First-principles data

orthorhombic Rb2MnBr4 [No. 69], +2% [001] uniaxial strain, lateral dimensions fixed / PBEsol / net magnetic moment: 0.00 μB per atom
tetragonal Fe2WCSn [No. 123], constrained to the Fe2CrCSn lattice / LDA / net magnetic moment: 0.66 μB per atom
α-NiMoO4, under biaxial strain of +0.8% in the (100) plane / B3PW91 / net magnetic moment: 0.33 μB per atom
FeIr3 [Pm-3m], +2.25% biaxial strain in the (111) plane, other dimensions held / BEEF-vdW / net magnetic moment: 0.00 μB per atom
cubic MnCo2Zn [No. 225] / OFR2 / net magnetic moment: 0.84 μB per atom
orthorhombic LaMn2SiN [No. 63], uniaxial strain ∥ [100]: +1.5% / PBEsol+U / net magnetic moment: 0.00 μB per atom
trigonal Co3AgAl4 [No. 156], constrained to the Co3CuAl4 lattice / PBEsol / net magnetic moment: 0.41 μB per atom
trigonal W2MoVTe8 [No. 156], under biaxial strain of -1.5% in the (0001) plane / MS0 / net magnetic moment: 0.08 μB per atom
tetragonal NdIrSb [No. 109] / MS-B86bl / net magnetic moment: 1.03 μB per atom
TiFeCoSi [F-43m] / optB86b-vdW / net magnetic moment: 0.25 μB per atom [expt.: saturation moment per atom = 0.3108 μB (magnetometry)]
tetragonal Fe4CuAl5 [No. 123] / rMS-RPBEl / net magnetic moment: 0.16 μB per atom
TaNb2MoCo8 [P3m1] / PBEsol+SOC / net magnetic moment: 0.16 μB per atom
monoclinic MnNi2 [No. 11], +3% [100] uniaxial strain, lateral dimensions fixed / HSE12s (remark: doubtful: the cells may be in different spin or electronic states, so their differences needn't come from the stated change) / net magnetic moment: 0.37 μB per atom
rhombohedral La2MnAlO6 [No. 148] / r2SCAN / net magnetic moment: 0.40 μB per atom
monoclinic CrZrN2 [No. 12], ↑↑↓ spin order / SOGGA / net magnetic moment: 0.20 μB per atom
triclinic C20H16Br4FeS8Se8 [No. 2], under biaxial strain of -1.6% in the (010) plane / HSE06+D3(BJ) / net magnetic moment: 0.09 μB per atom
orthorhombic Fe3B [No. 62], uniaxial strain ∥ [001]: +0.5% / r2SCAN / net magnetic moment: 1.71 μB per atom
O3-LiCrO2, uniaxial strain ∥ [0001]: +1.6% / r2SCAN (remark: not the ground state) / net magnetic moment: 0.75 μB per atom
rhombohedral CoNi3Ag4 [No. 160] / r2SCAN / net magnetic moment: 0.50 μB per atom
rhombohedral Pt5Ni3 [No. 166] / BEEF-vdW / net magnetic moment: 0.47 μB per atom
tetragonal SrLuFe2O5 [No. 123] / WC / net magnetic moment: 0.79 μB per atom
rhombohedral ScFeO3 [No. 167] / PBEsol+SOC / net magnetic moment: 0.20 μB per atom
tetragonal FePd2Cu [No. 139], spiral magnetic structure, 90° turn angle / PBEsol / net magnetic moment: 0.00 μB per atom
monoclinic MnFe2PtPd2 [No. 12] / PBEsol / net magnetic moment: 1.75 μB per atom
triclinic C10H10FeN4O10 [No. 2], at p = 3 GPa / r2SCAN+rVV10 / net magnetic moment: 0.11 μB per atom
hexagonal Cr3GaC2 [No. 194], +1% [11-20] uniaxial strain, lateral dimensions fixed / PBEsol / net magnetic moment: 0.25 μB per atom
TiCo6Al6 [Immm] / r2SCAN / net magnetic moment: 0.71 μB per atom
LaCrO3 [Pnma] / PBEsol (remark: not the ground state) / net magnetic moment: 0.60 μB per atom
monoclinic Fe2S3 [No. 12] / r2SCAN / net magnetic moment: 1.00 μB per atom
ZrNb2VN4 [P2/m], spins ferromagnetic / AM05 / net magnetic moment: 0.11 μB per atom
IrMn [P4/mmm], +0.5% biaxial strain in the (001) plane / LDA (VWN) / net magnetic moment: 0.00 μB per atom
orthorhombic Mn3B [No. 62] / BEEF-vdW / net magnetic moment: 2.00 μB per atom